Computed values

* Pb2Sc4N3 [P-3m1]: r²SCAN ΔEf -1.5 eV atom⁻¹
* orthorhombic CsZnScTe3 [Cmcm, orthorhombic]: r²SCAN calculated density 5.01 g/cm^3, formation energy with respect to competing phases -24 meV atom⁻¹, E_coh 3.37 eV atom⁻¹
* monoclinic Cs2BeI4 [C2/m, monoclinic]: r²SCAN+rVV10 average volume per atom 44 Å³/atom
* BeAl2O4 [P-3m1]: HSE calculated minimum direct band gap 8.36 eV; vs expt.: BeAl2O4 (Pnma): band gap = 9.0 eV (single crystal, 300 K, estimate from VUV reflection and luminescence excitation spectra)
* La31YCTe23 [P1], (010) surface: r²SCAN+rVV10 surface energy σ 1.0 J m-2
* monoclinic BaPd7ClF15 [Pm, monoclinic]: r²SCAN0 (remark: the magnetic order is undecided) maximum on-site magnetic moment 1.51 μB, magnetisation μ0M 0.06 T, FM stabilisation energy against the most favourable competing order -48 meV per magnetic atom
* trigonal Al2WO6 [P-31m, trigonal]: r²SCAN+U magnetic moment 0.0 μB/atom
* monoclinic Al6CON4 [P21, monoclinic]: HSEsol calculated Eg 5.0 eV
* smithite (AgAsS2): r²SCAN+rVV10 calculated density 4.50 g/cm^3, formation energy with respect to competing phases 56 meV atom⁻¹, E_coh 3.22 eV atom⁻¹; vs expt.: density = 4.88 g/cm³ (smithite)
* tetragonal Re2Au5Al2Si2(001) surface [I4/mmm, tetragonal], slab: large: RPBE RPBE adsorption energy of COOH -0.08 eV, RPBE adsorption energy of HCOO -0.46 eV, E_ads(COOH) − E_ads(HCOO) (RPBE) 0.37 eV
* Ni2TiO4 [Fd-3m]: r²SCAN+U shear modulus 75 GPa, elastic modulus (E) 199 GPa
* rhombohedral Ir9HgSn8Bi2(0001) surface [R-3m, rhombohedral], terminated at a different atomic plane: r²SCAN surface energy σ 0.3 J m-2
* monoclinic TlAgMgCdSe4 [Pc, monoclinic]: r²SCAN magnetic moment 0.0 μB/atom
* rhombohedral Sr3Cd2As2Se2 [R-3m, rhombohedral]: r²SCAN r2SCAN-calculated ε_inf 7.37
* monoclinic La23RuO24(O2)12(010) surface [Pm, monoclinic]: r²SCAN (remark: may be polar) surface energy σ 0.7 J m-2
* orthorhombic Rb2(NO2)Br [Pmc21, orthorhombic]: HSE06+D3 calculated Eg 4.4 eV
* orthorhombic TiAlGe [Cmcm, orthorhombic]: r²SCAN average volume per atom 16 Å³/atom
* orthorhombic TlCaReO5 [Cmcm, orthorhombic]: r²SCAN shear modulus 18 GPa, elastic modulus (E) 44 GPa
* orthorhombic WNiBe [Imma, orthorhombic]: r²SCAN average volume per atom 11 Å³/atom
* tetragonal Ni12P5: r²SCAN calculated density 7.80 g/cm^3, formation energy with respect to competing phases -2 meV atom⁻¹, E_coh 4.75 eV atom⁻¹, total density of states (TDOS) at EF 0.55 per eV per atom; vs expt.: density = 7.64 g/cm³ (X-ray)
* rhombohedral KYPt4 [R-3m, rhombohedral]: GGA-PBEsol bulk modulus B 135 GPa
* monoclinic Co2Sn3 [C2/c, monoclinic]: r²SCAN magnetic moment 0.0 μB/atom
* Fe3Ga4 [C2/m], (110) surface: r²SCAN WF 4.5 eV
* MgZn2BeTe4 [I-42m]: HSE calculated Eg 2.8 eV
* hexagonal ScGaO3(10-10) surface [P63cm, hexagonal]: r²SCAN surface energy σ 1.4 J m-2
* cubic Ag3Al2V3O12 [Ia-3d, cubic]: r²SCAN magnetic moment 0.0 μB/atom
* PdTl2 [I4/mcm], (110) surface: r²SCAN (remark: on the second side of (110), O next to Pd and Tl, H to Pd) kinetic barrier to dissociative adsorption of H2O gas with the r2SCAN meta-GGA 1.00 eV, r²SCAN barrier height ΔE‡ for dissociating adsorbed H2O 1.24 eV, r2SCAN TS energy for H2O dissociation relative to the gas-phase molecule and clean surface 1.00 eV
* tetragonal Bi2O3 [P-4, tetragonal]: r²SCAN+D4 calculated Eg 0.2 eV; vs expt.: Bi2O3 (α, monoclinic, P21/c): band gap = 2.85 eV
* orthorhombic Sn3O4F4 [Pbcn, orthorhombic]: r²SCAN+rVV10 calculated Eg 2.7 eV
* tetragonal Ta2Se [P4/nmm, tetragonal]: r²SCAN+rVV10 shear modulus 48 GPa, elastic modulus (E) 123 GPa
* triclinic AlTiO3 [P-1, triclinic]: r²SCAN+U average volume per atom 10 Å³/atom
* TlGa2(BO3)3 [Cc]: r²SCAN+rVV10 calculated density 6.09 g/cm^3, formation energy with respect to competing phases 40 meV atom⁻¹, E_coh 5.65 eV atom⁻¹